Crystal & Symmetry & System & Theory & Remark & Result & measured \\
\hline
F$_7$FeMnNa$_2$ & Imma, no. 74 & - & PBE+U & - & volume 14.0 Å³ per atom & - \\
Co$_3$V$_{13}$ & P4/mmm, no. 123 & - & MACE-MPA-0 (machine-learned potential) & - & lowest optical phonon at the zone centre (negative if imaginary) 122.3 cm⁻¹ & - \\
Zn5S2Se2Te & I-4m2 & - & DFT-PBEsol & - & volume 22.1 Å³ per atom & - \\
Al$_2$Ga$_2$O$_8$Si & C2/m, no. 12 & - & MACE-MPA-0 (machine-learned potential) & - & shear modulus (Hill average) 97.38 GPa; Young's modulus (Hill average) 245.9 GPa; Poisson's ratio (Hill average) 0.263; longitudinal speed of sound in a polycrystal 8.313 km/s; transverse speed of sound in a polycrystal 4.716 km/s; elastic Debye temperature 719.9 K & - \\
antiperovskite InLa$_3$N & Pm$\bar{3}$m, no. 221 & - & DFT-r2SCAN & - & lattice constant a 5.138 Å; density 6.679 g/cm³; mean distance to the nearest neighbour 2.782 Å; shortest distance from In to its first shell of neighbours 3.633 Å; longest distance from In to its first shell of neighbours 3.633 Å & a = 5.102 Å (single crystal, single-crystal diffraction), density 6.821 g/cm³ (cubic, calculated from X-ray lattice parameter) \\
NbC & Fm-3m & on the lattice of ZrC & PET-MAD-S 1.6 (machine-learned potential) & without LO-TO splitting & top optical phonon 345 cm⁻¹ & unstrained NbC (Fm-3m): zone-centre TO phonon 17 THz, or 567 cm⁻¹ (zone-centre optical mode, TO and LO not distinguished) \\
HgPbS$_2$ & R$\bar{3}$m, no. 166 & at 1 gigapascals & DFT-PBEsol & - & volume 22.6 Å³ per atom & - \\
STeW & P$\bar{3}$m1, no. 164 & under biaxial strain of -2.25% in the (0001) plane & PBE0 & - & calculated smallest direct gap 2.675 eV & - \\
In4AlP3Sb2 & R3m & - & PET-MAD-S 1.6 (machine-learned potential) & - & elastic constant C44 24.42 GPa; Poisson's ratio (Hill average) 0.299; Vickers hardness (empirical estimate) 3.926 GPa; longitudinal speed of sound in a polycrystal 4.313 km/s; transverse speed of sound in a polycrystal 2.309 km/s; elastic Debye temperature 252.8 K & - \\
gray selenium (Se) & - & - & PBE+D3 & - & volume 25.7 Å³ per atom & volume 26.10 Å³/atom (diffraction) \\
LiCaF3 & Cmcm & - & DFT-PBE & - & energy of formation -3.35 eV per atom & - \\
wurtzite HgS & P6$_3$mc, no. 186 & [11$\bar{2}$0] axis strained uniaxially by -3.6% & DFT-PBE & - & volume 26.7 Å³ per atom & unstrained HgS (F-43m): volume 25.05 Å³/atom (diffraction) \\
NiAg & R-3m & - & EAM (force field) & - & elastic constant C44 33.42 GPa; Poisson's ratio (Hill average) 0.367; longitudinal speed of sound in a polycrystal 4.309 km/s; transverse speed of sound in a polycrystal 1.974 km/s; elastic Debye temperature 271.2 K & - \\
S$_3$SeTe$_2$Zn$_6$ & P3m1, no. 156 & - & r2SCAN+D3(BJ) & doubtful: it includes the strain energy of another functional's geometry & energy of formation -0.74 eV per atom & - \\
ordered Cd$_{0.25}$Zn$_{0.75}$Se & R3m, no. 160 & - & MACE-MPA-0 (machine-learned potential) & - & volume 25.2 Å³ per atom & - \\
Ti3NiSi4 & Pm & +2% biaxial strain in the (001) plane & DFT-PBE & - & volume 14.3 Å³ per atom & - \\
AsCaIMg & Pmm2, no. 25 & under biaxial strain of +0.5% in the (001) plane & DFT-PBEsol & - & energy relative to the unstrained cell 0.139 meV/atom; mean in-plane stress, positive in tension 0.142 GPa & - \\
CrPtS$_4$ & P2/m, no. 10 & under biaxial strain of +1% in the (100) plane & DFT-HSE06 & - & calculated band gap 0.00 eV & - \\
L12 Rh$_3$Ti & - & - & DFT-PBE & - & energy of formation -0.63 eV per atom & - \\
Ba$_2$CrO$_6$V & P4/mmm, no. 123 & - & DFT-PBEsol & - & density 6.579 g/cm³; mean distance to the nearest neighbour 2.097 Å; lattice constant a 3.918 Å; lattice constant c 7.786 Å; mean distance from the V site to its 6 nearest neighbours 1.939 Å & - \\
ordered AlAs$_{0.5}$Sb$_{0.5}$ & F$\bar{4}$3m, no. 216 & under biaxial strain of -0.5% in the (001) plane & DFT-PBEsol & - & calculated band gap 0.45 eV & - \\
AlBiNi$_3$ & P$\bar{6}$m2, no. 187 & - & AM05 & - & density of states within about 0.2 eV of the Fermi level 0.633 states/eV per atom & - \\
cubic O$_2$Zr & Fm$\bar{3}$m, no. 225 & - & GW (G0W0@PBEsol) & - & calculated band gap 4.82 eV & band gap 5.8 eV (cubic fluorite, indirect) \\
LaZn2 & P6/mmm & at 3 GPa & DFT-PBE & - & density of states within about 0.2 eV of the Fermi level 0.652 states/eV per atom; mean Fermi velocity 5.037 10⁵ m/s & - \\
RuMo2Pd & P4/mmm & on the lattice of RuFe2Pd & DFT-PBEsol & - & mean distance to the nearest neighbour 2.547 Å; mean distance from the Mo site to its 14 nearest neighbours 2.733 Å & - \\
TaTiW$_2$ & P4/mmm, no. 123 & - & DFT-PBEsol & - & bulk modulus 234 GPa & - \\
Dy$_2$Mn$_3$Ni & Cmcm, no. 63 & - & DFT-PBE & - & lattice constant a 5.312 Å; lattice constant b 8.653 Å; lattice constant c 8.757 Å & - \\
NaOTl & P6$_3$mc, no. 186 & under biaxial strain of +0.5% in the (0001) plane & DFT-PBEsol & - & hole mass (harmonic mean over directions) 1.556 m_e; energy relative to the unstrained cell 0.167 meV/atom; mean in-plane stress, positive in tension 0.444 GPa & - \\
CdHgSeTe & I$\bar{4}$m2, no. 119 & - & PET-OMat-S (machine-learned potential) & - & energy of formation -0.35 eV per atom & - \\
MoN$_2$Ta & P3m1, no. 156 & - & DFT-PBEsol & - & volume 10.2 Å³ per atom & - \\
GaO$_6$Y$_3$ & Cmc2$_1$, no. 36 & [001] axis strained uniaxially by +1% & GLLB-SC & doubtful & hole mass (harmonic mean over directions) 2.367 m_e & - \\
MoSe$_4$Sn & - & two-dimensional (2D) nanosheet & DFT-PBEsol & - & density of states within about 0.2 eV of the Fermi level 0.362 states/eV per atom & - \\